r2SCAN+D3(BJ) gives a nanosheet of orthorhombic As2O3 (Fdd2, #43) (number of layers: 1) an ionization energy of 6.29 eV.
DFT-HSE06 predicts that a neutral Sb-on-Bi antisite (site 1 of 3) in a sheet of Bi3SbTe6 (20-atom supercell) (remark: doubtful) has an ionization energy of 5.58 eV.
rSCAN gives a nanosheet of orthorhombic Sb2Se3 (Pnma, #62) (number of layers: 1) an ionization energy of 5.40 eV. Experiment gives Sb2Se3 (orthorhombic, Pbnm setting, Pnma) an ionisation energy of 5.13 eV ((100) face, XPS valence band edge and secondary electron cut-off).
PBE0@PBE predicts that a nanosheet of orthorhombic WMoS4 (Pmma, #51) (number of layers: 1) has an ionization energy of 6.39 eV.
DFT-HSE06 gives a (110)-oriented surface of B1 PbS (thickness t = 12.5 Å) an ionization energy of 4.87 eV. As measured, PbS (Fm-3m) has an ionisation energy of 5 eV (photoemission threshold).
vdW-DF-cx predicts that a nanosheet of rucklidgeite (PbBi2Te4) (number of layers: 1) has an ionization energy of 5.50 eV.
RPBE gives a nanosheet of Sc3Sb3SeS2Te6 (remark: doubtful) an ionization energy of 4.03 eV.
PBEsol+D3 predicts that a (100)-oriented surface of tetragonal GaAlP2 (P-4m2, #115) (thickness t = 17.5 Å) has an ionization energy of 5.52 eV.
DFT-HSE06 predicts that a nanosheet of SbGaSe2Te (remark: doubtful) has an ionization energy of 4.63 eV.
vdW-DF-cx predicts that a nanosheet of rhombohedral GeBi2Te4 (R-3m, #166) (number of layers: 1) has an ionization energy of 5.35 eV.
DFT-PBE predicts that the (11-20) surface of GaAlNP (R3m) (7.0 Å film) has an ionization energy of 4.79 eV.
r2SCAN+rVV10 gives a (11-20)-oriented surface of rhombohedral Y2ScGaN4 (R3m, #160) (thickness t = 4.9 Å) an ionization energy of 3.41 eV.
DFT-PBE gives a nanosheet of Sb2SSeTe (remark: doubtful) an ionization energy of 5.29 eV.
PW91 predicts that a (100)-oriented surface of orthorhombic CdHgS2 (Pmn21, #31) (thickness t = 8.5 Å) has an ionization energy of 5.96 eV.
r2SCAN+D3(BJ) predicts that a (11-20)-oriented surface of rhombohedral In2Ga3As5 (R3m, #160) (thickness t = 4.1 Å) has an ionization energy of 5.41 eV.
DFT-PBEsol gives a (11-20)-oriented surface of rhombohedral PbCdTe2 (R-3m, #166) (thickness t = 4.4 Å) an ionization energy of 4.93 eV.
PW91 predicts that a (110)-oriented surface of InSb (thickness t = 14.1 Å) has an ionization energy of 4.40 eV. In experiments on it, the ionisation energy is 4.77 eV (single crystal, (110) face, 300 K, p-type, 5e14 cm-3, photoelectric emission).
PBE0@PBE predicts that a (100)-oriented surface of tetragonal Ba2SnPbO6 (I4/m, #87) (thickness t = 8.9 Å) has an ionization energy of 7.56 eV.
DFT-PBE predicts that a (11-20)-oriented surface of rhombohedral Pb2SeTe (R-3m, #166) (thickness t = 4.4 Å) has an ionization energy of 4.70 eV.
r2SCAN+rVV10 gives a sheet of Sn2Ge2Se3S (remark: doubtful) an ionization energy of 4.83 eV.
DFT-PBEsol predicts that a (11-20)-oriented surface of trigonal Mg2ZnS3 (P-3m1, #164) (thickness t = 9.1 Å) has an ionization energy of 5.02 eV.
DFT-r2SCAN predicts that a (100)-oriented surface of tetragonal BSbO4 (I-4, #82) (thickness t = 12.0 Å) has an ionization energy of 6.73 eV.
DFT-PBE gives the (010) surface of M-type LuTaO4 (C2/c) (10.9 Å film) an ionization energy of 7.18 eV.
DFT-PBEsol predicts that the (10-10) surface of Zn2SSe (P63mc) (10.1 Å film) has an ionization energy of 5.53 eV.
rev-vdW-DF2 gives a sheet of LiNH2O3 (P21/c) (1 layer) an ionization energy of 6.42 eV.
DFT-PBEsol gives a (101)-oriented surface of defect stannite ZnIn2Se4 (I-42m, #121) (thickness t = 15.3 Å) an ionization energy of 5.75 eV.
DFT-HSE06 gives a (001)-oriented surface of orthorhombic CdSbS2Cl (Pnma, #62) (thickness t = 6.4 Å) an ionization energy of 6.25 eV.
HSE06@PBE gives the (010) surface of InGa2N3 (Cm) (5.0 Å film) an ionization energy of 5.88 eV.
DFT-PBE predicts that a (010)-oriented surface of monoclinic Y2ScNbO7 (Cm, #8) (thickness t = 14.4 Å) has an ionization energy of 5.46 eV.
revPBE+D3(BJ) predicts that a sheet of PbSnO2 (P4/nmm) (1 layer) (remark: doubtful) has an ionization energy of 3.95 eV.
PW91 predicts that the (11-20) surface of LaCuNCl (R3m) (8.0 Å film) has an ionization energy of 3.44 eV.
DFT-HSE06 gives a (11-20)-oriented surface of rhombohedral AuCu3OS (R3m, #160) (thickness t = 6.6 Å) an ionization energy of 5.98 eV.